| Crystal | Symmetry | System | Method | Remark | Result | lab value |
|---|---|---|---|---|---|---|
| monoclinic TiS₃ | P2₁/m | (001)-plane biaxial strain: +0.75% | GFN1-xTB (tight binding) | - | harmonic average of the effective mass of holes over crystal directions 1.309 m0 | unstrained TiS3 (P21/m): hole mass 0.37 m_e (along a, nano-ARPES) |
| cubic NaK₂AsCl₆ | Fm-3m | at 1 gigapascals | DFT (PBE) | - | harmonic average of the effective mass of holes over crystal directions 2.277 m0 | - |
| orthorhombic GaNaK₂P₂ | Ibam | +3% strain applied along the [010] axis | DFT (PBEsol) | doubtful | harmonic average of the effective mass of holes over crystal directions 0.477 m0 | - |
| orthorhombic ordered Sn₀.₅Ge₀.₅S₀.₅Se₀.₅ | Pmc2₁ | (001)-plane biaxial strain: -1% | rev-vdW-DF2 | - | harmonic average of the effective mass of holes over crystal directions 0.328 m0; E_strained − E_unstrained 1.416 meV/atom; average in-plane stress (tensile positive) -0.904 GPa | - |
| trigonal GaAgCs₂Cl₆ | P-3m1 | - | PBE+D3(BJ) | doubtful | harmonic average of the effective mass of holes over crystal directions 4.355 m0 | - |
| rhombohedral InScO₃ | R32 | - | DFT (PBE) | doubtful | harmonic average of the effective mass of holes over crystal directions 1.452 m0 | - |
| orthorhombic VTaO₅ | Pmm2 | [010]–[001] shear strain: +4.5% | DFT-LDA | - | harmonic average of the effective mass of holes over crystal directions 2.367 m0 | - |
| monoclinic TiSi₂O₆ | C2 | -0.8% strain applied along the [010] axis | DFT (PBEsol) | - | harmonic average of the effective mass of holes over crystal directions 2.748 m0 | - |
| cubic HfPbO₃ | - | - | rev-vdW-DF2 | doubtful | harmonic average of the effective mass of holes over crystal directions 1.835 m0 | - |
| In5GaAs2P4 | P1 | - | DFT (PBEsol) | - | harmonic average of the effective mass of holes over crystal directions 0.097 m0 | - |
| tetragonal PbMgO₂ | P4mm | - | PBE+D3(BJ) | doubtful | harmonic average of the effective mass of holes over crystal directions 1.002 m0 | - |
| thortveitite-type Cd₂As₂O₇ | - | - | DFT (PBE) | - | harmonic average of the effective mass of holes over crystal directions 1.709 m0 | - |
| Li2MnO2F | Cc | +1% biaxial strain in the (001) plane | DFT (PBEsol) | doubtful: the gap is so narrow that the bands may be inverted | harmonic average of the effective mass of holes over crystal directions 1.552 m0 | - |
| rhombohedral AlCuAsCl | R3m | under biaxial strain of +2.4% in the (0001) plane, other dimensions fixed | PBEsol+U | - | harmonic average of the effective mass of holes over crystal directions 0.283 m0; E_strained − E_unstrained 9.688 meV/atom; average in-plane stress (tensile positive) 2.958 GPa | - |
| Mg2Zn3O5 | I-4m2 | - | DFT-LDA | - | harmonic average of the effective mass of holes over crystal directions 0.833 m0 | - |
| B2 RbCl | - | (110)-plane biaxial strain: -1% | DFT (PBEsol) | doubtful | harmonic average of the effective mass of holes over crystal directions 1.348 m0 | - |
| orthorhombic GaC₂N | P222₁ | - | rSCAN | - | harmonic average of the effective mass of holes over crystal directions 0.421 m0 | - |
| monoclinic GaSc₂N₃ | C2/m | - | DFT-LDA | - | harmonic average of the effective mass of holes over crystal directions 0.418 m0 | - |
| tetragonal InCuGeS₄ | I-4 | (001)-plane biaxial strain: +1.2% | DFT-LDA | - | harmonic average of the effective mass of holes over crystal directions 0.410 m0; E_strained − E_unstrained 0.829 meV/atom; average in-plane stress (tensile positive) 0.512 GPa | - |
| Mn2SnTiO6 | R3 | - | DFT (PBE) | - | harmonic average of the effective mass of holes over crystal directions 1.523 m0; highest spin moment of any atom 4.288 Bohr magnetons | - |
| monoclinic ordered In₀.₅GaAl₀.₅O₃ | Cm | +3% strain applied along the [010] axis | DFT (PBEsol) | doubtful | harmonic average of the effective mass of holes over crystal directions 2.955 m0 | - |
| trigonal NaYOS | P3m1 | - | DFT (PBEsol) | doubtful | harmonic average of the effective mass of holes over crystal directions 4.726 m0 | - |
| trigonal Sc₂Ge₂Te₅ | P-3m1 | - | rev-vdW-DF2 | - | harmonic average of the effective mass of holes over crystal directions 0.707 m0 | - |
| trirutile-type Ta₂MgO₆ | - | - | DFT (PBEsol) | - | harmonic average of the effective mass of holes over crystal directions 1.998 m0 | - |